GFN1-xTB (tight binding) gives ZrTi<sub>3</sub>O<sub>8</sub> (space group #115) (+1.2% biaxial strain in the (001) plane) an energy relative to the unstrained cell of 1.641 meV/atom and a mean in-plane stress, positive in tension of 1.989 GPa.
AM05 gives GaAlAs2 (space group Pmc21) (remark: doubtful: it includes the strain energy of another functional's geometry) a formation energy of -0.4 eV/atom.
PBEsol predicts that MnFeNi<sub>6</sub> (space group #123) (+1.6% biaxial strain in the (001) plane) has a theoretical band gap of 0.0 eV.
HSE06@PBE predicts that In<sub>2</sub>Ga<sub>3</sub>AsN<sub>4</sub> (space group #1) (+2.4% uniaxial strain along [001]) has a theoretical smallest direct gap of 1.083 eV.
HSE06@PBE gives Ga<sub>3</sub>AlO<sub>6</sub> (space group #8) (+3% biaxial strain in the (001) plane, other dimensions held) a theoretical band gap of 4.0 eV. In the lab, Al0.5Ga1.5O3 (alloy, monoclinic beta, C2/m) shows a band gap of 5.15 eV (film, XPS energy loss onset).
PBE0@PBE gives SnO<sub>2</sub> (space group #20) a theoretical smallest direct gap of 4.668 eV. As measured, SnO2 (P42/mnm) has a band gap of 3.6 eV (0 K).
PBE gives CoMgO6Ti2 (space group R3, #146) (lattice fixed to that of MgMnTi2O6) a magnetic moment of 0.3 μB/atom.
SevenNet-0 (machine-learned potential) predicts that LiScF<sub>4</sub> (space group #166) has an elastic constant C44 of 34.74 GPa, a Poisson's ratio (Hill average) of 0.312, a longitudinal speed of sound in a polycrystal of 5.473 km/s, a transverse speed of sound in a polycrystal of 2.860 km/s and an elastic Debye temperature of 422.5 K.
PBE predicts that FeNiB<sub>2</sub> (space group #31) (+4.5% shear strain between [001] and [010]) has a mean distance to the nearest neighbour of 1.959 Å, a shortest distance from B to its first shell of neighbours of 1.837 Å and a longest distance from B to its first shell of neighbours of 2.215 Å.
PBEsol gives Ga<sub>7</sub>AlP<sub>3</sub>As<sub>5</sub> (space group #8) (+1.6% biaxial strain in the (001) plane) a volume of 22 Å³/atom.
PBEsol gives MgCoO<sub>2</sub> (space group #31) (+1% biaxial strain in the (010) plane) a volume of 12 Å³/atom.
WC predicts that Fe<sub>6</sub>PtNi (space group #123) has a density of states within about 0.2 eV of the Fermi level of 1.019 states/eV per atom, a spin polarisation near the Fermi level of -53.82 % and a largest spin moment on one atom of 2.684 μB.